Computed values

When a sheet of BO2N (uniaxially strained in-plane by +1%, normal to a shortest lattice vector) is calculated with DFT (PBEsol) (remark: without LO-TO splitting), the highest zone-center phonon frequency is 1326 cm⁻¹. When Ni4AgCuSn2 (P4/mmm) (uniaxial strain ε = +1% along [100]) is calculated with DFT (PBE), the density of states within about 0.2 eV of the Fermi level is 0.550 states/eV per atom. We ran DFT (PBEsol) on InGaAlP3 (Imm2) (ε_biax = +3% in the (001) plane) and found that its mean electron effective mass is 0.16 electron masses. We ran DFT (PBE) on Ti2Nb5 (C2/m) ((001)-plane biaxial strain: +2%, cell clamped out of plane) and found that its calculated band gap is 0.00 eV. When GaAlB2N4 (Cm) (uniaxial strain ε = +1.5% along [001]) is calculated with MACE-MPA-0 (machine-learned potential), the energy relative to the unstrained cell is 2.221 meV/atom and the uniaxial stress, positive in tension is 5.676 GPa. When cementite (Fe3C) (Pnma) is calculated with DFT (PBEsol), the formation energy is -0.03 eV per atom. When it is measured, the formation enthalpy is 24.94 kJ/mol, or 0.06462 eV/atom (cementite, 298 K). When Sr3SeTe2 (P-6m2) (on the lattice of Ca3SeTe2) is calculated with DFT (PBEsol), the calculated smallest direct gap is 2.033 eV. We ran SevenNet-l3i5 (machine-learned potential) on AuGaTe2 (Cmmm) (P4/mmm chemical order, 67% hetero-pairs) and found that its energy relative to the P4/nmm order is -9.087 meV/atom. When ordered MoS0.5Se1.5 (P3m1) (uniaxial strain ε = +2.4% along [0001]) is calculated with PET-OMAD-S+D3(BJ) (machine-learned potential), the volume is 18.4 Å³ per atom. We ran DFT-LDA on Mg8SnSiGe2 (I4/mmm) and found that its shear modulus (Hill average) is 42.58 GPa, its Young's modulus (Hill average) is 101.2 GPa, its elastic constant C11 is 109.1 GPa, its elastic constant C12 is 27.08 GPa, its elastic constant C13 is 26.62 GPa and its elastic constant C33 is 109.2 GPa. We ran PBE+D3 on Ba2PSbO6 (Fm-3m) and found that its formation energy is -2.10 eV per atom. When TaVP2 (Imm2) is calculated with MACE-MPA-0 (machine-learned potential) (remark: without LO-TO splitting), the highest zone-center phonon frequency is 382 cm⁻¹. When a sheet of SnSb2Te4 (+0.75% biaxial strain in its plane) is calculated with DFT (PBE), the mean electron effective mass is 0.10 electron masses. When rhombohedral graphite (C) (R-3m) (+2% biaxial strain in the (0001) plane) is calculated with rev-vdW-DF2, the lowest optical phonon at the zone centre (negative if imaginary) is 851.5 cm⁻¹. We ran PET-OMat-S (machine-learned potential) on fct CoPt (at 6 GPa) and found that its volume is 12.7 Å³ per atom. Experimentally, CoPt (P4/mmm) at ambient pressure has a volume of 13.34 Å³/atom (diffraction). When Hf2N2S (P6_3/mmc) (ε_biax = -1.5% in the (0001) plane) is calculated with DFT (PBEsol), the calculated smallest direct gap is 2.017 eV. We ran DFT (PBEsol) on Ni2Cu3Al3 (C2/m) (ε_biax = -1.5% in the (010) plane) and found that its volume is 12.0 Å³ per atom. When Cr2As (P4/nmm) is calculated with r2SCAN meta-GGA (remark: doubtful), the net magnetic moment is 0.00 μB per atom. We ran DFT (PBEsol) on cubic zirconium nitride and found that its density is 7.412 g/cm³, its mean distance to the nearest neighbour is 2.276 Å, its lattice constant a is 4.552 Å and its mean distance from the Zr site to its 6 nearest neighbours is 2.276 Å. Experimentally, ZrN (Fm-3m) has a density of 7.349 g/cm³ (NaCl type, X-ray density) and a = 4.577 Å (fcc). We ran DFT (PBE) on wurtzite AlN (P63mc) and found that its elastic constant C33 is 352.1 GPa, its elastic constant C44 is 111.5 GPa, its Poisson's ratio (Hill average) is 0.242, its Vickers hardness (empirical estimate) is 18.19 GPa, its longitudinal speed of sound in a polycrystal is 10.52 km/s and its transverse speed of sound in a polycrystal is 6.139 km/s. When it is measured, the C33 is 389 GPa, the C44 is 124.6 GPa (single crystal, ultrasonic pulse-echo), the Poisson's ratio is 0.24 (ceramic, 298 K, hot-pressed), the Vickers hardness is 1200 kgf/mm² (hexagonal), the longitudinal speed of sound is 10127 m/s (wurtzite) and the transverse speed of sound is 6.27 km/s (ceramic, hot pressed, 1% porosity). We ran MACE-MPA-0 (machine-learned potential) on Ru4PtCu4Al3 (Cm) (ε_biax = +2% in the (001) plane) and found that its volume is 13.5 Å³ per atom. We ran WC on NiCdZn2O4 (Amm2) and found that its net magnetic moment is 0.26 μB per atom. When TiGeC2 (P63mc) is calculated with PET-MAD-S 1.6 (machine-learned potential), the bulk modulus is 161 GPa. We ran DFT (PBEsol) on MgCd3Sn2O6 (P3m1) and found that its density of states within about 0.4 eV of the Fermi level is 0.147 states/eV per atom.